DFT results

| crystal | space group | system | theory | remark | result | measured |
|---|---|---|---|---|---|---|
| Sr₂InOsO₆ | #14 | - | r²SCAN | - | shear modulus 70 GPa; Young's modulus 184 GPa | - |
| Ba₂MnTe₃ | #62 | temperature: 500, grain: 50 | Boltzmann equation in r²SCAN | - | mean width of the phonons, as a share of their frequency, at 500 K by the Boltzmann equation in r2SCAN 3.00 %; share of the lattice thermal conductivity that is tunnelling between modes at 500 K by the Boltzmann equation in r2SCAN 20.92 % | - |
| (1 3 1) FeCo₆Al₅ surface | #65 | - | r²SCAN | - | work function 4.36 eV | - |
| CdTe | - | - | HSE | - | theoretical least direct gap 1.49 eV; theoretical band gap with spin-orbit coupling 1.19 eV; density 5.61 g/cm³; energy above competing phases -357 meV/atom | band gap 1.5 eV (zinc blende), band gap 1.4 eV (zincblende), density 5.86 g/cm³ (300 K) |
| Ag₂CdSiTe₄ | #121 | - | strained cells' stresses (r²SCAN) | - | longitudinal modulus, as AMSET was given it 64 GPa | - |
| MgZn₇O₈ | #8 | - | r²SCAN | without LO-TO splitting | top optical phonon 554 cm⁻¹ | - |
| AgGaGeSe₄ | #82 | - | r²SCANh | - | energy of formation -0.48 eV per atom | - |
| (4 0 1̄) Bi₂WO₆ surface | #12 | - | r²SCAN | - | surface energy 0.62 J/m² | - |
| (2 0 1̄) Ca₃NiSn₃ surface | #12 | non-spin-polarized | r²SCAN+rVV10 | - | surface energy 0.65 J/m² | - |
| defect chalcopyrite ZnGa₂Te₄ | - | - | HSE06 with spin-orbit coupling where it matters, over all directions | - | mean electron mass 0.42 electron masses | - |
| Ni2TiSi | Fm-3m | - | r²SCAN | - | net moment 0.00 μB per atom | - |
| Mn17Fe12 | I-43m | - | r²SCAN | - | net moment 0.21 μB per atom | - |
| Cu₃VTe₃Se | #160 | - | r²SCAN | - | volume 24.8 Å³ per atom | - |
| TiZnGa2 | P4/mmm | - | r²SCAN, for the best-conducting or the mean polarisation | above a zero of ε1 at 1.07 eV that is too damped to count | energy of the lowest plasmon for the best-conducting or the mean polarisation 15.28 eV | - |
| La₅RhGa₂ | #140 | - | r²SCAN+rVV10 | - | theoretical band gap 0.00 eV | - |
| ZnCN₂ | #122 | - | Meep, on r²SCAN with the gap of HSE06 | - | efficiency of a flat lens's zone at 532 nm 20.2 % | - |
| TiV₃N₄ | #221 | - | r²SCAN | - | density 5.84 g/cm³; energy above competing phases 70 meV/atom; cohesive energy 6.16 eV/atom; states at Fermi level 0.49 per eV per atom | - |
| GdFeO3-type LaTiO₃ | - | - | r²SCAN+rVV10, from the Fermi surface | - | mean plasma frequency 0.55 eV | - |
| ScWC₂ | #141 | - | linear response in PBEsol | - | electron-phonon coupling λ 0.82 | - |
| Y₅GeS₄ | #87 | - | r²SCAN | - | plasma energy in r2SCAN 4.99 eV; resistivity at 300 K of a square wire 8 nm wide in r2SCAN 34.1 μΩ cm; phonon-limited resistivity at 77 K by Ziman's formula in r2SCAN 3.25 μΩ cm; Drude lifetime of the electrons at 300 K in r2SCAN 8.9 fs; rise of the phonon-limited resistivity with temperature at 300 K in r2SCAN 0.367 % per K; ratio of the highest to the lowest resistivity by direction in r2SCAN 1.08 | - |
| GeSi₃Te₄ | #160 | - | r²SCAN+rVV10 | - | bulk modulus 40 GPa | - |
| ZrVSi | #129 | - | r²SCAN | the magnetic order is undecided | net moment 0.00 μB per atom | - |
| CsAu3Ga2 | Pnma | - | r²SCAN | - | shear modulus 21 GPa; Young's modulus 56 GPa | - |
| Nb₆GaC₄ | #63 | - | r²SCAN | - | shear modulus 138 GPa; Young's modulus 346 GPa | - |
| LiRuO₂ | #58 | - | r²SCAN | - | energy of formation -1.42 eV per atom | - |
| V₅Mn₄Ru | #123 | non-spin-polarized | r²SCAN | - | density 7.98 g/cm³; cohesive energy 4.44 eV/atom; states at Fermi level 0.449 per eV per atom | - |
| BiRhTe | #198 | - | HSE | - | lattice thermal conductivity in its best direction at 300 K by the Boltzmann equation in HSE06 11.78 W/(m K) | - |
| ZnGa₂GeN₄ | #31 | - | HSE | - | theoretical least direct gap 3.24 eV; density 6.09 g/cm³; energy above competing phases -1 meV/atom | ZnGa2GeN4 (alloy, P63mc): band gap 3.02 eV |
| Cu2SiS3 | Cmc21 | - | AMSET without the carriers' screening of phonons (r²SCAN's bands fitted to HSE06's, with spin-orbit coupling) | - | mobility of holes at 600 K by AMSET 30 cm²/(V s); peak power factor with holes at 600 K by AMSET 14.3 μW/(cm K²); Seebeck coefficient with 10¹⁹ holes per cm³ at 600 K by AMSET 417 μV/K; peak figure of merit with holes at 600 K for an assumed lattice 0.60; mobility of holes at 600 K by AMSET along the second-best axis 29 cm²/(V s); rate at which polar phonons scatter holes in the pure crystal at 600 K 59.0 per ps | - |
| CeHf₇O₁₆ | #2 | - | Boltzmann equation in r²SCAN | - | mean width of the phonons, as a share of their frequency, at 300 K by the Boltzmann equation in r2SCAN 1.90 % | - |
| scheelite-type NaTcO4 | I41/a | - | r²SCAN | - | lattice thermal conductivity along a at 300 K by the Boltzmann equation in r2SCAN 0.92 W/(m K); lattice thermal conductivity along b at 300 K by the Boltzmann equation in r2SCAN 0.92 W/(m K); lattice thermal conductivity along c at 300 K by the Boltzmann equation in r2SCAN 0.81 W/(m K); free path beyond which half of the heat is carried at 300 K by the Boltzmann equation in r2SCAN 2.4 nm; mean lattice thermal conductivity with one isotope of each element at 300 K by the Boltzmann equation in r2SCAN 0.89 W/(m K); share of the heat-carrying phonons' scattering that is by four-phonon collisions at 300 K by the Boltzmann equation in r2SCAN 23.9 % | - |
| Sm3GaS6 | Cmc21 | - | r²SCAN | - | shear modulus 30 GPa; Young's modulus 79 GPa | - |